Computed values

## ordered Ge0.25Si0.75 (C2/m)
GGA-PBEsol results
unit-cell edge length a: 12.88 Å
b-axis lattice constant: 3.889 Å
cell length c: 6.733 Å

## 18R-zinc sulfide, As(S) (site 3 of 6), 16.7% As doping
GGA-PBEsol results
unit-cell edge length a: 3.769 Å
cell length c: 57.39 Å
mean distance between the dopant and its 4 nearest neighbours: 2.449 Å
change in cell volume per atom: 1.933 %

## VCoSi (Pnma)
GGA-PBE results
unit-cell edge length a: 5.958 Å
b-axis lattice constant: 3.551 Å
cell length c: 6.826 Å
ρ_calc: 6.344 g cm⁻³
⟨dNN⟩: 2.334 Å
shortest interatomic contact: 2.244 Å
expt.: a = 5.941 Å (powder, Guinier X-ray diffraction, on the paper's own axes)

## NbWSe4 (P-6m2)
PBE+D3(BJ) results
unit-cell edge length a: 3.349 Å
cell length c: 12.66 Å

## GeBi2Sb2Te7 (P3m1), Br(Te) (site 2 of 7), 1 in every 21 substituted
rev-vdW-DF2 results
unit-cell edge length a: 4.369 Å
cell length c: 23.59 Å
mean distance between the dopant and its 3 nearest neighbours: 3.104 Å
change in cell volume per atom: 0.542 %

## ScHf3 (P6_3/mmc)
GGA-PBE results
unit-cell edge length a: 6.437 Å
cell length c: 5.051 Å

## ordered Ga0.75Al0.25N (P3m1), O(N) (site 3 of 4), 1 in every 16 substituted
GGA-PBE results
unit-cell edge length a: 3.207 Å
cell length c: 10.45 Å
mean distance between the dopant and its 4 nearest neighbours: 2.034 Å
change in cell volume per atom: 1.336 %

## K2RbCl3 (I4/mmm), S(Cl) (next to 2 K and 4 Rb), 1 in every 15 substituted
GGA-PBEsol results
unit-cell edge length a: 4.492 Å
cell length c: 19.03 Å
mean distance between the dopant and its 6 nearest neighbours: 3.215 Å
change in cell volume per atom: 0.547 %